Computed values

Within PET-MAD-S 1.6 (machine-learned potential), RbMgAgTe$_2$ (space group I-4m2) is found to have a bulk modulus of 22 GPa. Fe9Co2Ni (space group P4/mmm) was studied in HSE, where its bulk modulus equals 161 GPa. FePtNi$_3$ (space group Imm2) was studied in PET-OMat-S (machine-learned potential), where its bulk modulus equals 199 GPa. Within SevenNet-l3i5 (machine-learned potential), IrCo$_6$Ti$_5$ (space group Cmmm) is found to have a bulk modulus of 181 GPa. In$_2$BiTe (space group P4/mmm) was studied in HSE, where its bulk modulus equals 48 GPa. Within GGA-PBEsol, AuSbTe$_2$ (space group Cmmm) is found to have a bulk modulus of 74 GPa. Within GGA-PBEsol, Mn$_3$FeCo$_4$ (space group P4/mmm) is found to have a bulk modulus of 220 GPa. Ni$_4$Cu$_3$Ag$_2$ (space group Imm2) was studied in PET-OMat-S (machine-learned potential), where its bulk modulus equals 148 GPa. CdZrN$_2$ (space group I4$_1$/amd) (fixed MgZrN$_2$ cell) was studied in GGA-PBEsol, where its bulk modulus equals 315 GPa. Within r²SCAN, AgInTe2 (space group I-42d) is found to have a bulk modulus of 42 GPa. When it is measured, the bulk modulus is 34.01 GPa (powder). Within MACE-MPA-0 (machine-learned potential), HfTaNb (space group P3m1) is found to have a bulk modulus of 140 GPa. MnAuLi (space group I4mm) was studied in PET-OMat-S (machine-learned potential), where its bulk modulus equals 69 GPa. Zn$_2$ScPd$_3$ (space group P4/mmm) was studied in GGA-PBEsol, where its bulk modulus equals 147 GPa. Within PET-OMAD-S (machine-learned potential), Hf$_2$ZnC (space group Cmcm) is found to have a bulk modulus of 137 GPa. Cs2MgH4 (space group I4/mmm) was studied in HSE, where its bulk modulus equals 15 GPa. Within PET-MAD-S 1.6 (machine-learned potential), Ca$_2$Au$_2$Cu$_3$ (space group C2/m) is found to have a bulk modulus of 72 GPa. ZnCl$_2$ (space group R-3m) was studied in optB88-vdW, where its bulk modulus equals 27 GPa. When ZnCl2 (phase not stated) is measured, the bulk modulus is 15.1 GPa (low-pressure phase). Within GGA-PBEsol, MgLiP (space group P4/nmm) is found to have a bulk modulus of 60 GPa. Lu$_4$AlSiNO$_8$ (space group P2$_1$/c) was studied in r²SCAN, where its bulk modulus equals 156 GPa. Within SevenNet-0 (machine-learned potential), MnFeCo$_2$Pt$_4$ (space group Pmm2) is found to have a bulk modulus of 151 GPa. Rh3Cd2In (space group P4/mmm) was studied in SevenNet-0 (machine-learned potential), where its bulk modulus equals 145 GPa. Mn2Pt3Pd3 (space group P1) was studied in PET-OMat-S (machine-learned potential) (remark: doubtful), where its bulk modulus equals 128 GPa. Ba$_3$HfZr$_2$As$_6$ (space group C2/m) (fixed Ba$_3$HfZr$_2$P$_6$ cell) was studied in SevenNet-0 (machine-learned potential), where its bulk modulus equals 66 GPa. Mn$_3$Pd (space group Imm2) was studied in MACE-MPA-0 (machine-learned potential), where its bulk modulus equals 91 GPa.